crystal & space group & case & method & result & experiment \\
\hline
GaHfNi₂ & Fm3̄m, cubic & - & vdW-DF3-opt2 & a-axis lattice constant 6.038 Å & a = 6.045 Å (diffraction) \\
Tl₂Te₃ (dithallium tritelluride) & Cc, monoclinic & r2SCAN+rVV10 optimized structure & G0W0@r²SCAN & computed minimum vertical gap between the valence and conduction bands 1.13 eV & Tl2Te3 (C2/c): band gap 0.7 eV \\